Q: What does LDA give for CuPbO$_{2}$ [P4mm]?
A: The C$_{13}$ is 33.14 GPa, the C$_{33}$ is 36.32 GPa, the C$_{44}$ is 16.25 GPa and the VRH Poisson's ratio is 0.293.

In experiments on GaN (P63mc), the shear modulus is 123 GPa (isotropic average of measured elastic constants), the Young's modulus is 290 GPa, the C11 is 374 GPa (wurtzite), the C12 is 145 GPa (wurtzite), the C13 is 106 GPa (wurtzite, single crystal, bulk) and the C33 is 398 GPa (wurtzite, single crystal, bulk).
Q: What does PET-MAD-S 1.6+D3(BJ) (machine-learned potential) give for wurtzite GaN [P63mc]?
A: The G$_{VRH}$ is 110.0 GPa, the E$_{Hill}$ is 277.1 GPa, the C$_{11}$ is 353.0 GPa, the C$_{12}$ is 130.3 GPa, the C$_{13}$ is 95.07 GPa and the C$_{33}$ is 387.2 GPa.

Experiment gives ZnAg (Pm-3m) a volume of 15.72 Å³/atom (diffraction).
Task: estimate the PBEsol result for ZnAg [P4/mmm] (started as P4/mmm).
Answer: atomic volume 15.2 A^3/atom

Q: What does r2SCAN give for Sr$_{8}$K$_{2}$Si$_{3}$S$_{5}$ [Fmm2] (at 1.5 GPa)?
A: The lattice parameter a is 12.05 Å, the length of lattice vector b is 15.64 Å, the c is 10.89 Å, the D$_{calc}$ is 3.313 g/cm3, the average nearest-neighbor distance is 2.829 Å and the shortest Sr–neighbor distance in the first coordination shell is 2.732 Å.

Task: estimate the optB88-vdW result for ScCuI$_{3}$Br [Cm].
Answer: reciprocal of the direction-averaged inverse hole effective mass 0.752 m_e

Task: estimate the PBE result for ordered Ga$_{0.75}$In$_{0.25}$Sb [Cm].
Answer: E$_{f}$ -0.13 eV atom⁻¹

Q: What does r2SCAN give for W$_{2}$NiCsO$_{8}$ [P$\bar{3}$m1]?
A: The net magnetization is 0.25 μ_B/atom.

Task: estimate the PBE result for Al$_{4}$NbTi [P2].
Answer: D$_{calc}$ 4.090 g/cm3, average nearest-neighbor distance 2.684 Å, lattice parameter a 5.120 Å, length of lattice vector b 7.113 Å, c 8.325 Å and angle between the a and c axes of the conventional cell 92.71 deg